Computed values

- AgBSeS (space group Cc, No. 9): r²SCAN average volume per atom 17.5 Å³ per atom
- Gd3ZnAlS7 (space group P63, No. 173): r²SCAN average volume per atom 21.4 Å³ per atom
- Sr3BiO6 (space group R-3, No. 148): r²SCAN average volume per atom 17.5 Å³ per atom
- CaAs2O6 (space group P63/mcm, No. 193): r²SCAN average volume per atom 11.6 Å³ per atom
- BaCu4TiO(PO4)4 (space group P4212, No. 90): r²SCAN+U average volume per atom 12.2 Å³ per atom [expt.: volume = 12.16 Å³/atom (294 K, diffraction)]
- Cu2BeSnTe4 (space group I-4, No. 82): HSE06+D3 average volume per atom 25.7 Å³ per atom
- La2(CN2)3 (space group C2/m, No. 12): HSE average volume per atom 15.0 Å³ per atom
- CaVO2 (space group I41/amd, No. 141): r²SCAN+U average volume per atom 11.8 Å³ per atom
- HgNiF6 (space group R-3, No. 148): r²SCAN+U average volume per atom 12.6 Å³ per atom
- CaHoV2O6 (space group Pc, No. 7): r²SCAN+U average volume per atom 10.9 Å³ per atom
- CaIr2P2 (space group P3221, No. 154): r²SCAN+rVV10 average volume per atom 17.7 Å³ per atom [expt.: volume = 17.74 Å³/atom (diffraction)]
- Th3C2Cl (space group P63/mmc, No. 194): r²SCAN average volume per atom 21.4 Å³ per atom